Calculations on orthorhombic TiPt4Al (Cmmm, orthorhombic) (+1% equibiaxial strain in (001)) with r²SCAN yield a V/N of 15 Å^3/atom.
Calculations on cubic Ru3Pt (Pm-3m, cubic) with GGA-PBEsol yield a V/N of 14 Å^3/atom.
Calculations on CaZr2TeO8 (Cmmm) with HSEsol yield a V/N of 12 Å^3/atom.
Measurements on Fe (Fm-3m) at ambient pressure find a volume of 11.58 Å³/atom (diffraction). Calculations on cubic Fe (Fm-3m, cubic) (at 7.5 gigapascals) with TPSS (remark: doubtful) yield a V/N of 10 Å^3/atom.
Calculations on orthorhombic WSe3 (Imma, orthorhombic) with HISS yield a V/N of 22 Å^3/atom.
With r²SCAN, we obtain for TiNbPtAl3 (Amm2) a V/N of 16 Å^3/atom.
Calculations on orthorhombic SnGe4Si (Imm2, orthorhombic) (at 1.5 gigapascals) with r²SCAN yield a V/N of 24 Å^3/atom.
With GGA-PBEsol, we obtain for monoclinic TlHfS2Cl (P2_1/m, monoclinic) (+1.5% [010] uniaxial strain) a V/N of 26 Å^3/atom.
Calculations on rhombohedral Ba3Bi2O8 (R-3m, rhombohedral) with r2SCAN+D3(BJ) yield a V/N of 18 Å^3/atom.
Calculations on ZnBi2TiO6 (R3) with TM yield a V/N of 13 Å^3/atom.
Calculations on tetragonal Hf4AgCu (P4/mmm, tetragonal) with LAK yield a V/N of 20 Å^3/atom.
With GGA-PBEsol, we obtain for orthorhombic Pb3HgSTe3 (Amm2, orthorhombic) a V/N of 32 Å^3/atom.
With revTPSS, we obtain for L12 TiAl3 (Pm-3m, cubic) a V/N of 15 Å^3/atom.
With HSE, we obtain for trigonal SnPb3Ge4 (P3m1, trigonal) a V/N of 31 Å^3/atom.
With LDA, we obtain for triclinic RbGaGeBrCl5 (P1, triclinic) a V/N of 28 Å^3/atom.
With GGA-PBEsol, we obtain for orthorhombic ordered Cs0.75Rb0.25Br (Cmmm, orthorhombic) (+2% [001] uniaxial strain) a V/N of 45 Å^3/atom.
With PBEsol+D3(BJ), we obtain for cubic Si4C3Ge (P-43m, cubic) (-1.5% equibiaxial strain in (001)) a V/N of 12 Å^3/atom.
With HSE, we obtain for hexagonal TaTi3CN3 (P-6m2, hexagonal) a V/N of 12 Å^3/atom.
Calculations on Cs2Ac2Se3S (Pm) with PET-OMat-S (machine-learned potential) yield a V/N of 38 Å^3/atom.
Calculations on monoclinic Cs2WO2S2 (C2/c, monoclinic) with PET-OMat-S (machine-learned potential) yield a V/N of 32 Å^3/atom.
With GGA-PBEsol, we obtain for tetragonal NaKSeO4 (I-4, tetragonal) a V/N of 21 Å^3/atom.
With r²SCAN, we obtain for rhombohedral CsBaN3O6 (R3, rhombohedral) a V/N of 19 Å^3/atom.
In the lab, SBr (Aea2) at ambient pressure shows a volume of 30.02 Å³/atom (diffraction). Calculations on orthorhombic SBr (Aea2, orthorhombic) (at 6 gigapascals) with r2SCAN+rVV10 yield a V/N of 22 Å^3/atom.
Calculations on triclinic H2GaBr5 (P1, triclinic) with rVV10 yield a V/N of 27 Å^3/atom.
Calculations on trigonal ordered Ta0.5Nb0.5SiC2 (P3m1, trigonal) with MS-PBEl yield a V/N of 12 Å^3/atom.
Experiment gives K2PdBr4 (P4/mmm) a volume of 33.79 Å³/atom (diffraction). With GGA-PBEsol, we obtain for K2PdBr4 (I4/mmm) a V/N of 33 Å^3/atom.
With HSEsol, we obtain for cubic Ir2CuAl (Fm-3m, cubic) a V/N of 13 Å^3/atom.
Calculations on orthorhombic Sc2GaN3 (Pmmn, orthorhombic) with LDA yield a V/N of 10 Å^3/atom.
Experiment gives SrAg5 (P6/mmm) a volume of 21.29 Å³/atom (diffraction). With r²SCAN, we obtain for hexagonal SrAg5 (P6/mmm, hexagonal) a V/N of 22 Å^3/atom.
With HSE12s, we obtain for GaAl3PSb3 (Cm) a V/N of 27 Å^3/atom.
Calculations on monoclinic Co2NiSi3P6 (C2, monoclinic) (+2.4% equibiaxial strain in (010)) with HSE yield a V/N of 17 Å^3/atom.
Calculations on tetragonal ordered Cd0.8Zn0.2Te (I-4m2, tetragonal) with HSE yield a V/N of 34 Å^3/atom.